| Compound | Symmetry | Case | Method | Remark | Result | experiment |
|---|---|---|---|---|---|---|
| Mg2Cd3SSe4 | R3m, No. 160 | (0001)-plane biaxial strain: -0.75% | vdW-DF2 | - | strain-induced change in total energy 0.885 meV atom⁻¹; average in-plane stress (tensile positive) -0.563 GPa | - |
| AgZn3InS5 | P1, No. 1 | at 4 GPa | PET-OMat-S (machine-learned potential) | - | cell volume per atom 20.9 Å3/atom | - |
| TiV2C | Cmcm, No. 63 | - | DFT-PBEsol | - | calculated band gap 0.00 eV | - |
| VMoTaO6 | P4_2nm, No. 102 | - | DFT-r2SCAN | not the ground state | D_calc 7.033 g cm⁻³; average nearest-neighbor distance ⟨d_NN⟩ 1.984 Å; lattice parameter along the a axis 4.666 Å; c lattice constant 9.194 Å; average Mo-site bond length (6 nearest neighbors) 2.029 Å | - |
| Mg3InN3 | P4/mmm, No. 123 | - | HISS | without LO-TO splitting | ω_max(Γ) 734 cm-1 | - |
| double perovskite Ba2ZnWO6 | - | (110)-plane biaxial strain: +2.4% | DFT-PBEsol | - | calculated band gap 2.90 eV | - |
| CaIrCuSi2 | I-4m2, No. 119 | - | DFT-r2SCAN | - | room-temperature resistivity 13.9 μΩ-cm | - |
| ZrTiRh | P4/nmm, No. 129 | - | PET-OMat-S (machine-learned potential) | - | Hill-averaged shear modulus G_H 50.02 GPa; modulus of elasticity (Hill average) 134.3 GPa; C11 200.8 GPa; C12 110.9 GPa; C13 118.1 GPa; C33 181.5 GPa | - |
| A15 V3Ga | - | - | DFT-r2SCAN | - | lattice parameter along the a axis 4.754 Å; D_calc 6.881 g cm⁻³; average nearest-neighbor distance ⟨d_NN⟩ 2.447 Å; minimum distance from V to its nearest neighbors 2.377 Å; longest V bond length in the first coordination shell 2.911 Å | a = 4.82 Å (powder), density 6.6 g/cm³ (A15 (Cr3Si type)) |
| PbSi3O8 | P2/m | - | PET-OMat-S (machine-learned potential) | - | cell volume per atom 9.5 Å3/atom | - |
| Be4Te3Se | Amm2, No. 38 | +3% (010) biaxial strain, out-of-plane dimension fixed | PET-MAD-S 1.6+D3(BJ) (machine-learned potential) | - | lowest Γ-point phonon frequency excluding acoustic modes (imaginary reported as negative) 33.04 cm-1 | - |
| SrCaPt3Zn | R3m | at 5 GPa | DFT-r2SCAN | - | lowest Γ-point phonon frequency excluding acoustic modes (imaginary reported as negative) 77.36 cm-1 | - |
| SrCu2SiS4 | I-42m, No. 121 | +3.6% (001) biaxial strain, out-of-plane dimension fixed | DFT-PBEsol | doubtful | static relative permittivity 13.0 | - |
| CdBeSe2 | Cm | - | DFT-r2SCAN | - | average Cd-site bond length (4 nearest neighbors) 2.635 Å | - |
| Ti2ZrMoN4 | P-6m2 | - | PET-OMAD-S (machine-learned potential) | - | cell volume per atom 10.2 Å3/atom | - |
| Pb3WO6 | C2/m, No. 12 | - | DFT-HSE06 | - | mean separation ⟨d⟩ between lead and its 5 closest neighbors 2.556 Å | - |
| Co4Al3Sn | P4/mmm, No. 123 | - | DFT-HSE06 | - | formation energy from the elements -0.19 eV per atom | - |
| Bi4As2Se3O | Cm, No. 8 | - | HISS | - | calculated direct gap E_g,dir 0.975 eV; directionally averaged hole effective mass (harmonic mean) 0.287 m_0 | - |
| CdAgPt2In2 | P-4m2, No. 115 | - | DFT-PBEsol | - | cell volume per atom 20.9 Å3/atom | - |
| NaLaSn2O6 | R3, No. 146 | - | DFT-PBEsol | - | cell volume per atom 12.8 Å3/atom | - |
| Cd2Hg3Zn3Te8 | P3m1, No. 156 | - | DFT-r2SCAN | doubtful | c-axis κ_lat at 300 K 0.754 W m⁻¹ K⁻¹ | - |
| Cr2MoFe | Fm-3m, No. 225 | - | r2SCAN-L | not the ground state | cell volume per atom 12.5 Å3/atom | - |
| Mg3Pb3Se5Te | P3m1, No. 156 | - | PBEsol+SOC | doubtful: it includes the strain energy of another functional's geometry | formation energy from the elements -0.67 eV per atom | - |
| In5GaN5As | P3m1, No. 156 | - | DFT-PBEsol | - | DOS within ~0.4 eV of E_F 0.127 states/eV per atom; Hill-averaged shear modulus G_H 33.46 GPa; modulus of elasticity (Hill average) 91.37 GPa; C11 173.9 GPa; C12 82.27 GPa; C13 76.78 GPa | - |
| SAt | P-1, No. 2 | at the lattice parameters of SeAt | BEEF-vdW | - | lowest Γ-point phonon frequency excluding acoustic modes (imaginary reported as negative) -91.59 cm-1 | - |
| CaAl2Si2 | P6_3/mmc, No. 194 | - | PET-OMAD-S (machine-learned potential) | without LO-TO splitting | ω_max(Γ) 376 cm-1 | - |
| Mg4ZnS5 | R3m, No. 160 | at the lattice parameters of Mg4ZnSe5 | DFT-r2SCAN | - | calculated direct gap E_g,dir 2.675 eV | - |
| WRuIrCo | Pmmm, No. 47 | - | DFT-r2SCAN | - | room-temperature resistivity 9.7 μΩ-cm | - |
| Ni7Ge | Fm-3m, No. 225 | - | MACE-MPA-0 (machine-learned potential) | - | cell volume per atom 11.1 Å3/atom | - |
| Pb6CdTe7 | I4/mmm, No. 139 | - | DFT-HSE06 | - | calculated direct gap E_g,dir 1.265 eV | - |
| Ca2Ge | Fm-3m, No. 225 | (001)-plane biaxial strain: +0.75% | DFT-PBEsol | - | strain-induced change in total energy 0.952 meV atom⁻¹; average in-plane stress (tensile positive) 0.684 GPa | - |
| LaIrZn | P-6m2, No. 187 | +2.4% uniaxial deformation along [1-100] | DFT-HSE06 | - | calculated band gap 0.00 eV | - |